Benchmark for K2CeSi6O15 (C2/c)

Volume: lab: 14.03 Å³/atom (diffraction) | calculated: r2SCAN meta-GGA 14.08 Å³/atom